1. WTe2 [Pmn21]: PBE+D3(BJ) volume 24.7 A^3/atom
2. Zn2SeTe [R3m]: Stillinger-Weber (force field) volume 25.6 A^3/atom
3. CoNiPt6Si8 [Cm]: DFT-PBEsol volume 14.1 A^3/atom
4. ordered GaP0.5As0.5 [Cm]: DFT-PBEsol volume 21.3 A^3/atom
5. B1 HfC: DFT-PBEsol volume 12.2 A^3/atom
6. cubic BaF2 [Fm-3m]: DFT-PBE volume 20.5 A^3/atom [experimental value: volume = 19.86 Å³/atom (diffraction)]
7. TiAlO3 [R3c]: DFT-PBEsol volume 9.5 A^3/atom
8. MoAl5 [P6322]: MACE-MPA-0 (machine-learned potential) volume 15.2 A^3/atom [experimental value: volume = 15.43 Å³/atom (diffraction)]
9. CaPbF4 [P21/m]: PET-MAD-S 1.6 (machine-learned potential) volume 14.3 A^3/atom
10. ordered SrCaSn0.5Ge0.5 [Pmn21]: PET-OMat-S (machine-learned potential) volume 33.2 A^3/atom
11. ordered CaAs2.5P0.5 [Cm]: optB88-vdW volume 23.3 A^3/atom
12. ordered Ga0.5In0.5As0.5Sb0.5 [R3m]: DFT-PBE volume 30.1 A^3/atom
13. YScAl2N4 [Cmmm]: DFT-r2SCAN volume 11.0 A^3/atom
14. ordered Sn0.5Ge0.5 [F-43m]: DFT-r2SCAN volume 28.8 A^3/atom
15. Sn4PbGeTe6 [C2/m]: DFT (LDA) volume 29.9 A^3/atom
16. ordered GeTe0.5S0.5 [P4/mmm]: RPBE volume 24.6 A^3/atom
17. VF3 [R-3c]: CHGNet 0.3.0 (machine-learned potential) volume 13.7 A^3/atom [experimental value: volume = 12.95 Å³/atom (diffraction)]
18. Hf2VSe6 [C2/m]: PBE+D3(BJ) volume 22.4 A^3/atom
19. HfTi2N3 [Immm]: PET-OMAD-S (machine-learned potential) volume 10.1 A^3/atom
20. Li2TaNbO6 [R3]: MACE-MPA-0+D3(BJ) (machine-learned potential) volume 11.2 A^3/atom
21. Ta2MoC3 [C2/m]: DFT-r2SCAN volume 10.9 A^3/atom
22. Pt4Ni3PdSi8 [Pm]: DFT-PBEsol volume 13.7 A^3/atom
23. CuPt-type In0.5Ga0.5As: DFT (LDA) volume 24.9 A^3/atom
24. Mn2InB2 [Cmmm]: SevenNet-0 (machine-learned potential) volume 10.5 A^3/atom